Y6Au2Se3S [C2/m] | r2SCAN meta-GGA | field gradient Vzz (Au): -25.8 ×10²¹ V/m² | field gradient's asymmetry (Au): 0.66 | quadrupole coupling size (Au): 342 MHz | highest NQR line (Au): 183 MHz
ZrSe5 [Cmcm, orthorhombic], negative charge carriers (e⁻) | r2SCAN + spin-orbit coupling (remark: The undoped crystal's own electrons and holes change the coefficient by 10 μV/K or more up to 10¹⁸ per cm³ at 300 K, up to 10¹⁹ at 600 K and up to 10²⁰ at 900 K, and the second set's often at heavier doping and lower temperature too. Those values hang on the gap, and on giving electrons and holes the same relaxation time. r2SCAN usually makes a gap too narrow. HSE06 gives these bands a gap of 0.19 eV) | Seebeck coefficient at 300 K (doping 1e+21 per cm³): -18 μV/K
Ni2IrPd [Pmmm] | r2SCAN + spin-orbit coupling | orbital moments (spins along a, Ni): 0.041 μB
Ag2HgSiSeS3 [Cm, monoclinic] | r2SCAN meta-GGA | field gradient's asymmetry (Si): 0.29
2H-CuScO2 | GW (G0W0@r2SCAN) | computed least direct gap: 3.95 eV | computed band gap with spin-orbit coupling: 3.84 eV | computed least direct gap with spin-orbit coupling: 3.93 eV; vs measured: CuScO2 (phase not stated): optical gap = 3.3 eV; CuScO2 (3-layer polytype, R-3m): optical gap = 3.88 eV (powder, UV-vis absorption spectra)
vacancy-ordered double perovskite Rb2PdBr6 [Fm-3m, cubic], positive charge carriers (holes) | HSE06 + spin-orbit coupling | Seebeck coefficient at 300 K (doping 1e+18 per cm³): 626 μV/K | Seebeck coefficient at 300 K (doping 1e+19 per cm³): 429 μV/K | Seebeck coefficient at 300 K (doping 1e+20 per cm³): 244 μV/K | Seebeck coefficient at 300 K (doping 1e+21 per cm³): 105 μV/K
Mg4IrSn [P-1] | r2SCAN meta-GGA | field gradient Vzz (Ir): -29.7 ×10²¹ V/m² | field gradient's asymmetry (Ir): 0.72 | quadrupole coupling size (Ir): 585 MHz | highest NQR line (Ir): 317 MHz
film of tetragonal NbP (001) on rhombohedral AlF3 (10-14) | r2SCAN+rVV10 | shortest distance across: 3.00 Å
La2Y2Ge2N [I4/mmm, tetragonal] | r2SCAN meta-GGA | energy above hull: 2 meV/atom | cohesive energy: 5.32 eV/atom | states at Fermi level: 0.33 per eV per atom | unenhanced Sommerfeld coefficient: 5.39 mJ/(mol K²)
MnIr2Pt [P4/mmm] | r2SCAN + spin-orbit coupling | orbital moments (spins along c, Mn): 0.051 μB | orbital moments (spins along a, Mn): 0.075 μB
Rb2CuV2O4(PO4)2 [P21/c, monoclinic], at a temperature of 300 K | r2SCAN meta-GGA | lattice thermal conductivity (a): 0.84 W/(m K) | lattice thermal conductivity (b): 1.1 W/(m K) | lattice thermal conductivity (c): 1.1 W/(m K)
Sc4AuSnN2 [P-6m2, hexagonal] | r2SCAN meta-GGA | field gradient Vzz (Au): -33.3 ×10²¹ V/m² | field gradient's asymmetry (Au): 0.00 | quadrupole coupling size (Au): 441 MHz | highest NQR line (Au): 221 MHz
La3MnAl3Si2 [P-62m, hexagonal] | r2SCAN + spin-orbit coupling | orbital moments (spins along c, La): -0.005 μB | orbital moments (spins along c, Mn): -0.009 μB | orbital moments (spins along a, Mn): 0.004 μB
RbCr(C2O4)2·2H2O [C2/m, monoclinic] | r2SCAN + spin-orbit coupling | orbital moments (spins along [1 0 0.14], Cr): -0.020 μB
monoclinic AlNbO4 [C2/m], Nb on Al's site, in the growth that favours it most | r2SCAN with HSE06 band edges (remark: further charges may be stable) | formation energy with Fermi level in mid gap: -1.74 eV
V2WMn3 [P4/mmm] | r2SCAN + spin-orbit coupling | orbital moments (spins along c, W): 0.008 μB | orbital moments (spins along a, W): 0.019 μB
Ho3Os4Ge13 [Pm-3n, cubic], recoil-free γ-ray resonance absorption by osmium-189 | r2SCAN meta-GGA | quadrupole coupling (Os): 2.28 mm/s | field gradient Vzz (Os): 3.20 ×10²¹ V/m² | field gradient's asymmetry (Os): 0.00
LaY2ScSe6 [R3] | r2SCAN+rVV10 and r2SCAN | hole polaron mass: 0.95 m_e
Hf6FeTe2 [P-62m, hexagonal] | r2SCAN meta-GGA | mean spins with what they induce (Fe): 0.65 μB
WOBr4 [I4, tetragonal] | r2SCAN+rVV10 | rms displacement along one axis at 298 K (W): 0.103 Å | rms displacement along one axis at 298 K (O): 0.121 Å | rms displacement along one axis at 298 K (Br): 0.138 Å
beta-GaSe [P63/mmc, hexagonal], positive charge carriers (holes) | r2SCAN + spin-orbit coupling | Seebeck coefficient at 300 K (doping 1e+21 per cm³): 28 μV/K
β-Ga2O3, V_O–V_O | HSE06 hybrid DFT (remark: v_O–v_O(+4) is lower with its parts further apart) | binding energy (positive if they attract) (Fermi level at the host's own trapped hole's level): -1.08 eV
Cr2B3 [Cmcm, orthorhombic] | r2SCAN meta-GGA | Curie Weiss temperature: 26 K
Ba2NiPt [R3m] | r2SCAN+rVV10 | field gradient Vzz (Pt): 17.2 ×10²¹ V/m² | field gradient's asymmetry (Pt): 0.00
SrMnRuGe2 [I-4m2, tetragonal] | r2SCAN + spin-orbit coupling | orbital moments (spins along c, Mn): 0.028 μB | orbital moments (spins along c, Ru): 0.031 μB | orbital moments (spins along c, Ge): 0.003 μB | orbital moments (spins along a, Mn): 0.018 μB | orbital moments (spins along a, Ru): 0.006 μB | orbital moments (spins along a, Ge): 0.001 μB
BaMgP2O7 [P21/c, monoclinic], at a temperature of 300 K | r2SCAN meta-GGA | frequency below which heat is carried (90%): 194 cm-1
TaNiIrZn [F-43m], 193Ir Mössbauer spectrum | r2SCAN meta-GGA | quadrupole splitting (Ir): 0.15 mm/s | field gradient Vzz (Ir): 0.98 ×10²¹ V/m² | field gradient's asymmetry (Ir): 0.00
itsiite (Ba2CaSi4B2O14), at a temperature of 300 K | r2SCAN meta-GGA | lattice thermal conductivity (c): 2.3 W/(m K)
alpha-GeTe [R3m] | revPBE | bulk modulus: 26 GPa; vs measured: bulk modulus = 35 GPa (synchrotron powder XRD in a diamond anvil cell)
Pb (110)/ML PtSe2 contact | r2SCAN+rVV10 | change of vacuum level on adding the sheet: 0.866 eV
Tl2Np2HfS6 [C2/m, monoclinic] | r2SCAN+rVV10 shifted to the HSE06 gap | direct absorption at 589 nm: 19 per μm | efficiency of an ideal solar cell 0.5 μm thick by direct absorption: 21.2 %
UOBr2 [Cm] | HSE06 hybrid DFT | computed layer band gap: 2.56 eV